At the EV93 level, a slab cut parallel to the (110) plane of Co2Fe3Mn2 (~11 Å thick, indexed on the ordered crystal's axes) shows a net magnetic moment μ of 2.01 μB/atom.
At the DFT-r2SCAN level, a (10-10)-oriented CuAgF6 surface (R-3, #148) (thickness t = 6.1 Å) shows a net magnetic moment μ of 0.12 μB/atom.
At the DFT-r2SCAN level, NiFe8Y2La (R3m, #160) shows a net magnetic moment μ of 1.48 μB/atom.
At the r2SCAN+D3(BJ)-ATM level, a (10-11)-oriented Ir2CaO6 surface (P-31m, #162) (thickness t = 9.9 Å) (remark: doubtful) shows a net magnetic moment μ of 0.15 μB/atom.
At the DFT-HSE06 level, Co4InO8 (F-43m) shows a net magnetic moment μ of 0.08 μB/atom.
At the DFT-r2SCAN level, a (11-20)-oriented AlCrF6 surface (R-3, #148) (thickness t = 9.9 Å) shows a net magnetic moment μ of 0.38 μB/atom.
At the DFT-PBEsol level, a (001)-oriented SmRbC2O6 surface (C2/c, #15) (thickness t = 6.7 Å) shows a net magnetic moment μ of 0.50 μB/atom.
At the DFT-PBEsol level, the (100) surface of FeRhCu2 (I-4m2) (7.3 Å film) shows a net magnetic moment μ of 0.94 μB/atom.
At the AM05 level, an ultrathin sheet of CrCl3 shows a net magnetic moment μ of 0.75 μB/atom.
According to rVV10, a sheet of Mn2CoO6 (C2/m) (1 layer) (remark: not the ground state) has a net magnetic moment μ of 0.76 μB/atom.
At the vdW-DF level, an ultrathin sheet of CrCoS2Br2 (P2_1/m, #11) (layer count 1) shows a net magnetic moment μ of 0.50 μB/atom.
At the optB88-vdW level, NbVTaTiO8 (Pmm2, #25) shows a net magnetic moment μ of 0.21 μB/atom.
At the DFT-PBEsol level, a (100)-oriented Cu4Ni3 surface (C2/m, #12) (thickness t = 10.8 Å) shows a net magnetic moment μ of 0.12 μB/atom.
At the DFT-r2SCAN level, a (100)-oriented Pt2GdGe2 surface (P4/nmm, #129) (thickness t = 4.3 Å) shows a net magnetic moment μ of 1.40 μB/atom.
At the optPBE-vdW level, the (101) surface of Fe4Co3 (I4/mmm) (8.3 Å film) shows a net magnetic moment μ of 2.32 μB/atom.
At the DFT-HSE06 level, the (11-20) surface of PtPdNi2 (R-3m) (6.7 Å film) shows a net magnetic moment μ of 0.74 μB/atom.
At the DFT-HSE06 level, a (101)-oriented ZnRh3Cr2 surface (P4/mmm, #123) (thickness t = 8.5 Å) shows a net magnetic moment μ of 1.11 μB/atom.
According to TM, MoNbS3Se (Cm, #8) has a net magnetic moment μ of 0.00 μB/atom.
At the PBEsol+SOC level, a (110)-oriented VNiO4 surface (C2/c, #15) (thickness t = 4.5 Å) shows a net magnetic moment μ of 0.15 μB/atom.
At the DFT-r2SCAN level, a (110)-oriented Cu4Pt5Co surface (P4/mmm, #123) (thickness t = 7.7 Å) shows a net magnetic moment μ of 0.28 μB/atom.
At the DFT-r2SCAN level, GdP5 (P21/m) shows a net magnetic moment μ of 1.17 μB/atom.
At the DFT-r2SCAN level, a (001) film of Cr2Rh5 (about 10 Å thick ({11-23} on the underlying hexagonal axes)) (remark: doubtful) shows a net magnetic moment μ of 0.46 μB/atom.
According to SOGGA, a slab cut parallel to the (100) plane of AuTi (thickness ~14 Å, Pt replacing the outermost Au atoms) (remark: doubtful) has a net magnetic moment μ of 0.08 μB/atom.
According to DFT-r2SCAN, MnB (Cmcm) has a net magnetic moment μ of 1.04 μB/atom. Experiment gives it a saturation moment per atom of 0.77 μB (10 K, vibrating-sample magnetometry).
At the DFT-r2SCAN level, Mn3CrZrHf (R3m, #160) (remark: doubtful) shows a net magnetic moment μ of 0.52 μB/atom.
At the DFT-HSE06 level, a (010) film of LiFePb2O6 (about 8 Å thick (on the ordered crystal's own axes)) (remark: not the ground state) shows a net magnetic moment μ of 0.30 μB/atom.
According to DFT-PBEsol, the (001) surface of FeZn2 (Cmcm) (8.4 Å film) has a net magnetic moment μ of 0.75 μB/atom.
At the DFT-r2SCAN level, a (11-20)-oriented AlFeCu2O4 surface (P-3m1, #164) (thickness t = 7.0 Å) shows a net magnetic moment μ of 0.62 μB/atom.
At the r2SCAN+D3(BJ) level, a (110)-oriented SnRuVTi surface (F-43m, #216) (thickness t = 11.1 Å) shows a net magnetic moment μ of 0.75 μB/atom.
According to DFT-HSE06, a (110)-oriented AlAu3Mn2 surface (P4mm, #99) (thickness t = 9.5 Å) has a net magnetic moment μ of 1.51 μB/atom.
According to mBEEF, Mo2CaO6 (C2/m, #12) has a net magnetic moment μ of 0.22 μB/atom.
At the BEEF-vdW level, Fe2PtNi (I4/mmm) shows a net magnetic moment μ of 1.64 μB/atom.